Calculated properties

[r2SCAN+SOC] Rb2HgO2 [I4/mmm]: valence-band spin splitting = 0.00 meV, valence-band spin-splitting strength α_v = 0.00 eV Å, conduction-band spin splitting = 0.00 meV, spin-splitting coefficient α_CB = 0.00 eV Å
[r2SCAN] V2ZnGa [P4/mmm]: E_f = -0.28 eV/atom
[HSE06] Sr3AsN [C2/m]: calculated electronic band gap = 0.94 eV
[r2SCAN] CaRuF5 [P2_1/c]: E_f = -2.85 eV/atom
[r2SCAN+rVV10] Bi9I2 [P2_1/m]: PDOS(E_F) of bismuth 6s orbitals per eV per atom of Bi = 0.030, PDOS(E_F) of bismuth 6p orbitals per eV per atom of Bi = 0.25, PDOS(E_F) of iodine 5p orbitals per eV per atom of I = 0.13
[r2SCAN+rVV10 shifted to the HSE06 gap] Al2P4S13 [P-1]: E_onset (direct absorption, α = 1/μm) = 3.48 eV, calculated absorption edge offset above E_g = 0.08 eV, E_onset (direct absorption, α = 10/μm) = 3.87 eV, direct absorption coefficient at 589 nm = 0.00 per μm, ideal solar cell efficiency for a 0.5 μm thick absorber with direct absorption only = 1.3 %
[r2SCAN] Hf3Ti2Ir3 [P63/mcm]: density of states at the Fermi energy = 0.91 per eV per atom
[r2SCAN+rVV10] LiClO2 [P42/ncm]: electron density-of-states effective mass = 1.3 m₀, N_c at 300 K = 3.6e+19 cm⁻³, splitting between the lowest and second-lowest conduction bands = 0.12 eV, hole effective mass m_p* = 4.7 m₀, m*_DOS,h = 8.8 m₀, effective DOS N_v (T = 300 K) = 6.6e+20 cm⁻³
[r2SCAN+rVV10] NaTc12Br25 [P-1]: slope of E_g versus pressure = -52.8 meV/GPa, calculated dE_g/d ln V = 0.81 eV, calculated direct-gap volume deformation potential a_V = 0.79 eV, bulk modulus of elasticity = 15.3 GPa
[r2SCAN] La3YGe2C [Immm]: opaque-surface solar absorptance α_sol = 55 %, T_lum (film thickness 10 nm) = 34 %, hyperbolic bandwidth = 0.00 eV, average interband ε₂ between 800 and 2500 nm = 20
[r2SCAN+U] Pb2MnV2O8(OH) [P2_1/m]: O–H nearest-neighbor distance = 1.00 angstrom, V–O nearest-neighbor distance = 1.66 angstrom, Mn–O nearest-neighbor distance = 1.91 angstrom, Pb–O nearest-neighbor distance = 2.47 angstrom
[r2SCAN] CoPd4 [I4/mmm]: saturation magnetisation μ_0M_s = 0.52 T, Fermi-level spin polarization = -58 %
[r2SCAN+rVV10] α-ZrI2: average volume per atom = 32.2 Å³/atom [measured: volume = 31.61 Å³/atom (diffraction)]
[r2SCAN] Tl2P2S6 [Immm]: electron density-of-states effective mass = 2.5 m₀, N_c at 300 K = 1e+20 cm⁻³, splitting between the lowest and second-lowest conduction bands = 0.70 eV, hole effective mass m_p* = 1.7 m₀, m*_DOS,h = 4.9 m₀, effective DOS N_v (T = 300 K) = 2.7e+20 cm⁻³
[r2SCAN] Ti2Pt2GeSi [Pm]: average volume per atom = 17.2 Å³/atom
[r2SCAN+rVV10 shifted to the HSE06 gap] C10H14CuIS2 [C2/m]: E_onset (direct absorption, α = 1/μm) = 3.29 eV, calculated absorption edge offset above E_g = 0.05 eV, E_onset (direct absorption, α = 10/μm) = 5.10 eV, direct absorption coefficient at 589 nm = 0.00 per μm, ideal solar cell efficiency for a 0.5 μm thick absorber with direct absorption only = 2.1 %
[r2SCAN] Mg5NbIr6 [Immm]: resistivity × MFP, worst axis = 16.2 ×10⁻¹⁶ Ω m²
[r2SCAN+rVV10] Np(BH4)4 [P4_2/nmc]: spin splitting between the valence band edges = 1.26 eV, width of the fully spin-polarized energy window above the CBM = 0.94 eV
[r2SCAN] ordered PdSn0.5Si0.5 [P2_1/m]: ħω_p (intraband, unscreened) = 5.45 eV, smallest principal value of unscreened ħω_p = 5.00 eV, lowest volume plasmon energy E_p = 16.67 eV, plasmonic quality factor −ε_1/ε_2 at 633 nm = 0.16, opaque-surface solar absorptance α_sol = 39 %, T_lum (film thickness 10 nm) = 24 %
[r2SCAN] PtIn4Ga [I4_1/amd]: real dielectric function ε_1(633 nm) = -11, imaginary relative permittivity (2nk) at 633 nm = 39
[r2SCAN] La2N2Se [C2/c]: slope of E_g versus pressure = -2.6 meV/GPa, calculated dE_g/d ln V = 0.22 eV, calculated direct-gap volume deformation potential a_V = -0.19 eV, bulk modulus of elasticity = 83.2 GPa
[r2SCAN+rVV10 shifted to the HSE06 gap] C16H14Cl2CuN4S2 [P21/c]: n(0) = 1.84, electronic part of the relative permittivity (ε_el) = 3.40, real part of the complex refractive index at 589 nm = 1.90, zero-frequency electronic birefringence Δn(0) = 0.155, birefringence at 589 nm = 0.172, Abbe number (ν_d) = 21
[r2SCAN+rVV10] Al2Si2O5(OH)4 [Cc]: single-crystal elastic constant C11 = 149 GPa, single-crystal elastic constant C12 = 36.2 GPa, single-crystal elastic constant C13 = 11.9 GPa, single-crystal elastic constant C22 = 161 GPa, single-crystal elastic constant C23 = 19.4 GPa, single-crystal elastic constant C33 = 103 GPa
[r2SCAN] LaY2Ni [Pnma]: E_f = -0.19 eV/atom
[r2SCAN] Ni6Cu5Zn [Immm]: mean Bader atomic volume of nickel = 11.2 Å^3, mean Bader atomic volume of copper = 10.9 Å^3, mean Bader atomic volume of zinc = 10.6 Å^3
[r2SCAN] Mg5Rh6Si [Cmmm]: Rh–Si nearest-neighbor distance = 2.51 angstrom, Mg–Rh nearest-neighbor distance = 2.59 angstrom
[r2SCAN] Mg2Pd9Bi [P4/mmm]: PDOS(E_F) of palladium 4d orbitals per eV per atom of Pd = 0.88, PDOS(E_F) of bismuth 6s orbitals per eV per atom of Bi = 0.037, PDOS(E_F) of bismuth 6p orbitals per eV per atom of Bi = 0.27
[r2SCAN+SOC] RbPtPaS3 [Cmcm]: valence-band spin splitting = 0.00 meV, valence-band spin-splitting strength α_v = 0.00 eV Å, conduction-band spin splitting = 0.00 meV, spin-splitting coefficient α_CB = 0.00 eV Å
[r2SCAN+U] Ni5GeO4(BO3)2 [Pmc21]: B 2p electron count per atom (filled states) = 1.0, DOS-weighted average of E − E_VBM over occupied B 2p states = -6.96 eV, O 2p electron count per atom (filled states) = 5.1, DOS-weighted average of E − E_VBM over occupied O 2p states = -5.15 eV
[r2SCAN+rVV10] K2SrInAs2 [Pmc2_1]: magnitude of C_Q(In) = 75.8 MHz, highest In NQR frequency = 11.8 MHz
[r2SCAN+rVV10] RbNbOBr2Cl2 [C2]: conduction-band effective mass = 2.50 m₀
[HSE06] CuPaSe3 [Cmcm]: calculated electronic band gap = 0.57 eV